First-principles data

compound  symmetry  system  functional  remark  result  experiment
FeRh2Al3  P4/mmm  -  r2SCAN+SOC  -  density of states within about 0.2 eV of the Fermi level 0.357 states/eV per atom  -
arsenic(III) oxide  R3m, rhombohedral  uniaxial [1-100] strain of -1%  rVV10  doubtful: it relaxed to a cell whose proportions differ from the given one's by over 8%  volume 18 Å³/atom  unstrained As2O3 (P21/c): volume 16.25 Å³/atom (100 K, diffraction)
LaTa2Si2C  P4/mmm  -  MACE-MPA-0 (machine-learned potential)  -  elastic constant C44 75.45 GPa; Poisson's ratio (Hill average) 0.268; longitudinal speed of sound in a polycrystal 5.445 km/s; transverse speed of sound in a polycrystal 3.066 km/s; elastic Debye temperature 388.7 K  -
hafnium germanate  Cmmm, orthorhombic  -  PBE0  -  calculated band gap 3.9 eV  -
ditungsten boride  I4/mcm, tetragonal  under 9 GPa pressure  r2SCAN  -  density of states within about 0.2 eV of the Fermi level 0.524 states/eV per atom  -
TaNb2Ni2Al7  Cm  -  LDA+SOC  -  density of states within about 0.4 eV of the Fermi level 0.616 states/eV per atom  -
ScTaP2  P4/mmm, tetragonal  in the ScZrP2 lattice  PBEsol  -  density of states within about 0.2 eV of the Fermi level 0.532 states/eV per atom; mean Fermi velocity 6.402 10⁵ m/s  -
Pb4SnS3Se2  I4/mmm  -  r2SCAN  -  lattice constant a 4.269 Å; lattice constant c 30.13 Å; density 7.268 g/cm³; mean distance to the nearest neighbour 2.961 Å; shortest distance from Sn to its first shell of neighbours 2.975 Å; longest distance from Sn to its first shell of neighbours 3.018 Å  -